CuPb4Se4S4 (space group R3m), -1.2% biaxial strain in the (0001) plane by DFT-PBE → lattice constant a 7.921 Å, lattice constant c 19.55 Å, density 6.269 g/cm³, mean distance to the nearest neighbour 2.589 Å, shortest distance from Se to its first shell of neighbours 2.448 Å, longest distance from Se to its first shell of neighbours 2.830 Å
WMoS2Se2 (space group P-6m2), +0.5% uniaxial strain along [1-100] by PBE+D3(BJ) → lattice constant a 3.224 Å, lattice constant c 12.39 Å, density 7.495 g/cm³, mean distance to the nearest neighbour 2.469 Å, shortest distance from Mo to its first shell of neighbours 2.414 Å, longest distance from Mo to its first shell of neighbours 2.419 Å
CaLa2TiO6 (space group P21/c), +0.75% uniaxial strain along [010] by DFT-PBEsol → lattice constant a 5.620 Å, lattice constant b 5.897 Å, lattice constant c 9.828 Å, density 5.732 g/cm³, mean distance to the nearest neighbour 2.081 Å, shortest distance from La to its first shell of neighbours 2.358 Å
hexagonal CrNbGe (space group P6̄2m), +3% uniaxial strain along [0001] by DFT-PBEsol → lattice constant a 6.623 Å, lattice constant c 3.423 Å, density 8.333 g/cm³, mean distance to the nearest neighbour 2.504 Å, shortest distance from Cr to its first shell of neighbours 2.399 Å, longest distance from Cr to its first shell of neighbours 2.918 Å
Ge2Si3 (space group R3m) by DFT-PBE → lattice constant a 3.939 Å, lattice constant c 48.22 Å, density 3.529 g/cm³, mean distance to the nearest neighbour 2.404 Å, shortest distance from Ge to its first shell of neighbours 2.415 Å, longest distance from Ge to its first shell of neighbours 2.429 Å
monoclinic Ru₂NbZrSi₂ (space group Pm), at 4 GPa by DFT (r2SCAN) → lattice constant a 6.518 Å, lattice constant b 3.729 Å, lattice constant c 11.12 Å, density 8.151 g/cm³, mean distance to the nearest neighbour 2.525 Å, shortest distance from Nb to its first shell of neighbours 2.647 Å
rhombohedral MnFeSSe (space group R3m) by DFT-PBEsol → lattice constant a 3.482 Å, lattice constant c 16.42 Å, density 6.407 g/cm³, mean distance to the nearest neighbour 2.337 Å, shortest distance from Mn to its first shell of neighbours 2.394 Å, longest distance from Mn to its first shell of neighbours 2.596 Å
monoclinic lutetium tantalate (space group P2/c) by DFT-PBE → lattice constant a 5.006 Å, lattice constant b 5.755 Å, lattice constant c 5.248 Å, density 9.239 g/cm³, mean distance to the nearest neighbour 1.983 Å, β of the conventional cell 93.29 °; vs measured: a = 5.237, b = 5.424, c = 5.058 Å (M'-type fergusonite, P2/a, ceramic, P2/a setting, powder XRD, on the paper's own axes); LuTaO4 (phase not stated): density = 9.75 g/cm³
tetragonal ordered Hf₀.₅Ti₀.₅O₂ (space group P4̄m2) by DFT-PBE → lattice constant a 3.501 Å, lattice constant c 5.234 Å, density 7.515 g/cm³, mean distance to the nearest neighbour 1.985 Å, shortest distance from Ti to another atom 1.961 Å; vs measured: Hf0.5Ti0.5O2 (Pbcn): density = 7.21 g/cm³
Ba2RuNbO6 (space group P4/mmm), +1.5% biaxial strain in the (110) plane by DFT-PBEsol → lattice constant a 4.059 Å, lattice constant c 8.130 Å, density 7.002 g/cm³, mean distance to the nearest neighbour 2.164 Å, shortest distance from O to its first shell of neighbours 1.981 Å, longest distance from O to its first shell of neighbours 2.084 Å
hexagonal zinc telluride (space group P6₃mc), -1% uniaxial strain along [0001] by DFT-PBEsol → lattice constant a 4.288 Å, lattice constant c 6.973 Å, density 5.771 g/cm³, mean distance to the nearest neighbour 2.620 Å, shortest distance from Zn to its first shell of neighbours 2.620 Å, longest distance from Zn to its first shell of neighbours 2.623 Å; vs measured: unstrained ZnTe (F-43m): density = 5.7 g/cm³ (300 K); unstrained ZnTe (wurtzite, P63mc): a = 4.31, c = 7.09 Å (298 K)
bcc molybdenum by DFT (r2SCAN) → lattice constant a 3.155 Å, density 10.15 g/cm³, mean distance to the nearest neighbour 2.732 Å; vs measured: a = 3.15 Å (bcc, 298 K), density = 10.2 g/cm³ (bcc, 298 K)